PW91 gives Na2Mg2CS in P4mm (+1.5% biaxial strain in the (001) plane, other dimensions held) a hole effective mass m_h* harmonically averaged over directions of 0.879 m_0.

LAK predicts that Si3Ge2Sn in P3m1 ((10-10) in-plane biaxial strain of +2.4%) has an average DOS within approximately ±0.2 eV of the Fermi level of 0.047 states/eV per atom.

LDA predicts that LiCa2BiTi4O12 in I4/mmm (at 4 gigapascals) has a cell volume per atom of 10.9 Å³ per atom.

r²SCAN gives CaF2 (calcium fluoride) in Fm-3m ((001) in-plane biaxial strain of +2%) a cell volume per atom of 13.9 Å³ per atom. Experiment gives unstrained CaF2 (Fm-3m) a volume of 13.59 Å³/atom (diffraction).

GGA-PBE predicts that InAlO3 in Pm-3m has a cell volume per atom of 10.3 Å³ per atom.

BLYP gives IrRh4Al5 in P4/m a computed band gap of 0.00 eV.

LDA predicts that MnCoP in Pnma has a net magnetic moment μ of 1.01 μ_B/atom. As measured, it has a saturation moment per atom of 1.01 μB (powder, magnetization).

GW (G0W0@PBEsol) gives CsRbO in F-43m ((001) in-plane biaxial strain of -1.5%) a computed band gap of 2.80 eV.

HSE06@PBE predicts that KO4I in I41/a has a computed E_g^dir of 4.113 eV.

GGA-PBEsol gives ZrN in P63/mmc (-1.6% biaxial strain in the (0001) plane) an average DOS within approximately ±0.2 eV of the Fermi level of 0.278 states/eV per atom, a ΔE vs. the undeformed cell of 11.71 meV per atom and an average in-plane normal stress (+ tensile, − compressive) of -9.665 GPa.

GGA-PBE gives ScMnNi4In2 in R-3m ((0001) in-plane biaxial strain of -0.75%) an average DOS within approximately ±0.2 eV of the Fermi level of 0.605 states/eV per atom, a degree of spin polarisation around E_F of -21.78 %, a maximum atom-resolved spin moment of 3.583 μ_B, a ΔE vs. the undeformed cell of 1.333 meV per atom and an average in-plane normal stress (+ tensile, − compressive) of -1.920 GPa.

MACE-MPA-0 (machine-learned potential) gives lithium niobate-type TiFeO3 ((0001) in-plane biaxial strain of -1%) a ΔE vs. the undeformed cell of 1.482 meV per atom and an average in-plane normal stress (+ tensile, − compressive) of -2.100 GPa.